First-principles data

1. Zn3Al2Se6 in R3, No. 146, S-on-Se substitution (SSe) (site 1 of 4), 1 out of 24: HSE theoretical max. energy gap near EF 2.846 eV, theoretical occupied-unoccupied gap 2.846 eV
2. Ca2Ta2O7 in Fd-3m: HSE theoretical max. energy gap near EF 3.791 eV, theoretical occupied-unoccupied gap 3.791 eV
3. Al4Sb3P in P-43m, No. 215: GGA-PBEsol theoretical max. energy gap near EF 0.819 eV, theoretical occupied-unoccupied gap 0.819 eV
4. BaNb2O6 in Pbam: HSE theoretical max. energy gap near EF 4.140 eV, theoretical occupied-unoccupied gap 4.140 eV [lab value: BaNb2O6 (C2221): band gap = 3.77 eV (powder, diffuse reflectance)]